Calculated properties

Q: What does PBE+D3(BJ) give for trigonal In2B2N3P in P3m1, no. 156?
A: The electronic DOS in a window of about ±0.2 eV centered on the Fermi energy is 0.269 states/eV per atom.

Q: What does PBE0 give for Th2N2BrCl in P21/m (-3% biaxial strain in the (001) plane)?
A: The theoretical energy gap is 4.19 eV.

Task: estimate the DFT (PBE) result for monoclinic Sn3GeSi2N8 in Pm, no. 6 (biaxial ε_∥ = -1%, (100) plane).
Answer: m_e* 0.24 m_0

Task: estimate the MACE-MPA-0 (machine-learned potential) result for trigonal Ga3NPAs in P3m1, no. 156.
Answer: bulk modulus 79 GPa

Q: What does DFT (PBEsol) give for rock-salt TlCl in Fm-3m, no. 225?
A: The V/N is 31.5 Å3/atom.
In experiments on TlCl (Pm-3m), the volume is 29.68 Å³/atom (diffraction).

Q: What does DFT (PBEsol) give for Ga2S2Te in I41md?
A: The V/N is 25.1 Å3/atom.

Q: What does DFT (PBEsol) give for rhombohedral AgCrSeTe in R3m, no. 160 (4 GPa) (remark: doubtful)?
A: The maximum distance from Ag to its first-shell neighbors is 2.782 Å.

Q: What does PET-OMAD-S (machine-learned potential) give for Y2ScInN4 in R3m?
A: The Voigt–Reuss–Hill shear modulus is 99.99 GPa, the Young's modulus (Voigt–Reuss–Hill average) is 251.7 GPa, the elastic tensor component C11 is 326.9 GPa, the elastic tensor component C12 is 105.7 GPa, the elastic tensor component C13 is 94.63 GPa and the elastic tensor component C33 is 319.2 GPa.

Q: What does MACE-MPA-0 (machine-learned potential) give for orthorhombic Ge2InSb3Se8 in C222, no. 21?
A: The formation energy from the elements is -0.20 eV/atom.

Task: estimate the DFT (r2SCAN) result for tetragonal ordered Zr0.5Ti0.5C in P4/mmm, no. 123.
Answer: bulk modulus 238 GPa

Q: What does DFT (PBEsol) give for rhombohedral PbFe2SnO6 in R3, no. 146 ([0001] axis strained uniaxially by -1.6%)?
A: The lattice parameter along the a axis is 5.406 Å, the unit-cell parameter c is 13.88 Å, the mass density is 7.569 g/cm3, the average distance from each atom to its closest neighbor is 2.005 Å, the shortest Pb–X distance (X in the first shell) is 2.412 Å and the maximum distance from Pb to its first-shell neighbors is 2.584 Å.

Task: estimate the RPBE result for wurtzite GaAs in P63mc (+1.5% biaxial strain in the (0001) plane) (remark: without LO-TO splitting).
Answer: maximum zone-center phonon frequency (no LO-TO splitting) 235 cm-1
Experiment gives GaAs (P63mc) a highest zone-centre phonon of 267 cm⁻¹ (nanostructure, Raman scattering at room temperature).